CuGaGe2O6 (R3) by r2SCAN (remark: without LO-TO splitting) -> highest optical phonon frequency at Γ 699 cm^-1
Ca2Cl5Rb (Immm, orthorhombic), at 1.5 GPa by PBEsol (remark: without LO-TO splitting) -> highest optical phonon frequency at Γ 275 cm^-1
CoMo (Pm-3m, cubic) by EAM (force field) (remark: not the ground state; without LO-TO splitting) -> highest optical phonon frequency at Γ 237 cm^-1
HSnZr3 (Pm-3m, cubic) by HSE06 (remark: without LO-TO splitting) -> highest optical phonon frequency at Γ 934 cm^-1
AlF9Sc2 (P-3m1, trigonal), (0001) in-plane biaxial strain of -1.6% by r²SCAN+D3(BJ)-ATM (remark: without LO-TO splitting) -> highest optical phonon frequency at Γ 720 cm^-1
Sc4GaN5 (C2/m) by PET-OMat-S (machine-learned potential) (remark: without LO-TO splitting) -> highest optical phonon frequency at Γ 603 cm^-1
γ-InSe, under +3% shear between [1-100] and [0001] by rVV10 (remark: without LO-TO splitting) -> highest optical phonon frequency at Γ 211 cm^-1; vs expt.: unstrained InSe (gamma (layered), R3m): highest zone-centre phonon = 227 cm⁻¹ (Raman)
In3Ga3AlAs7 (R3m) by r2SCAN (remark: without LO-TO splitting) -> highest optical phonon frequency at Γ 366 cm^-1